Task: estimate the SevenNet-0 (machine-learned potential) result for Sr2BiTaO6 (space group P4/mmm) (remark: without LO-TO splitting).
Answer: maximum zone-center phonon frequency (no LO-TO splitting) 731 1/cm

Task: estimate the MACE-MPA-0 (machine-learned potential) result for In2GaAlO6 (space group R3) (remark: without LO-TO splitting).
Answer: maximum zone-center phonon frequency (no LO-TO splitting) 628 1/cm

Task: estimate the PET-OMat-S+D3(BJ) (machine-learned potential) result for Ba2ZrSnO6 (space group P4/mmm) (ε_biax = -0.5% in the (001) plane) (remark: without LO-TO splitting).
Answer: maximum zone-center phonon frequency (no LO-TO splitting) 685 1/cm

Task: estimate the MACE-MPA-0 (machine-learned potential) result for Ag2TaNbO6 (space group R-3) (remark: without LO-TO splitting).
Answer: maximum zone-center phonon frequency (no LO-TO splitting) 868 1/cm

Q: What does DFT-PBEsol give for B1 InP (remark: without LO-TO splitting)?
A: The maximum zone-center phonon frequency (no LO-TO splitting) is 172 1/cm.
Measurements on InP (zinc blende (B3), F-43m) find a highest zone-centre phonon of 306.9 cm⁻¹ (confocal micro-Raman).

Task: estimate the EAM (force field) result for Fe9PtPdNi (space group Amm2) (remark: without LO-TO splitting).
Answer: maximum zone-center phonon frequency (no LO-TO splitting) 267 1/cm

Q: What does vdW-DF give for FeSi-type CoGe (remark: without LO-TO splitting)?
A: The maximum zone-center phonon frequency (no LO-TO splitting) is 288 1/cm.

Q: What does DFT-PBEsol give for C15 HfZn2 (space group Fd-3m) (remark: without LO-TO splitting)?
A: The maximum zone-center phonon frequency (no LO-TO splitting) is 251 1/cm.